Calculated properties

r2SCAN predicts that orthorhombic SnIn3La4 in Pmm2, No. 25 has an average volume per atom of 33.0 A^3/atom. r2SCAN+rVV10 gives Cs5GeAs3 in Pnma an average volume per atom of 38.4 A^3/atom. In the lab, Cs5GeAs3 (Pnma) shows a volume of 39.18 Å³/atom (diffraction). r2SCAN gives tetragonal Ga3Pt4TiCa2 in P-4m2, No. 115 an average volume per atom of 18.7 A^3/atom. r2SCAN gives tetragonal ZnPt14Nb in P4/mmm, No. 123 an average volume per atom of 15.3 A^3/atom. r2SCAN+U+rVV10 gives trigonal MnCd2Rb3Cl9 in P-3m1, No. 164 an average volume per atom of 26.9 A^3/atom. r2SCAN gives tetragonal BiAu2Pd in P4/mmm, No. 123 an average volume per atom of 19.7 A^3/atom. r2SCAN gives trigonal In2AgY3 in P-3m1, No. 164 an average volume per atom of 25.8 A^3/atom. r2SCAN predicts that monoclinic Y2TbSmN4 in P2/m, No. 10 has an average volume per atom of 15.1 A^3/atom. r2SCAN gives hexagonal GaInV4C2 in P-6m2, No. 187 an average volume per atom of 12.5 A^3/atom. r2SCAN+rVV10 predicts that RbHC4O4Cl6 in C2/c has an average volume per atom of 18.0 A^3/atom. r2SCAN+rVV10 predicts that cubic ScNaFr2Cl6 in Fm-3m, No. 225 has an average volume per atom of 28.8 A^3/atom. r2SCAN gives beta-silver metavanadate in C2/m, No. 12 an average volume per atom of 13.0 A^3/atom. Experimentally, AgVO3 (C2/c) has a volume of 14.08 Å³/atom (diffraction). r2SCAN gives tetragonal MgSrB12 in P4/mmm, No. 123 an average volume per atom of 10.2 A^3/atom. r2SCAN gives tetragonal Ga3ZnNi4Y2 in P-4m2, No. 115 an average volume per atom of 15.9 A^3/atom. r2SCAN+rVV10 predicts that monoclinic TmDyRb2Se4 in P2/m, No. 10 has an average volume per atom of 29.6 A^3/atom. r2SCAN predicts that La7Sn3 in C2/m has an average volume per atom of 32.4 A^3/atom. r2SCAN predicts that cubic Pd3Mg in Fm-3m, No. 225 has an average volume per atom of 15.3 A^3/atom. r2SCAN predicts that cubic InMg2Ca in F-43m, No. 216 has an average volume per atom of 24.8 A^3/atom. r2SCAN predicts that cubic SnCuPdIr in F-43m, No. 216 has an average volume per atom of 15.1 A^3/atom. r2SCAN+U gives FeCmO3 in Pnma an average volume per atom of 11.8 A^3/atom. r2SCAN+rVV10 predicts that orthorhombic UCoTlSe3 in Cmcm, No. 63 has an average volume per atom of 25.8 A^3/atom. r2SCAN gives hexagonal Al2CoTi6 in P-62m, No. 189 an average volume per atom of 16.1 A^3/atom. r2SCAN+rVV10 gives CsVH2Cl8 in C2/m an average volume per atom of 25.2 A^3/atom. r2SCAN predicts that orthorhombic SnScF5 in Immm, No. 71 has an average volume per atom of 17.3 A^3/atom.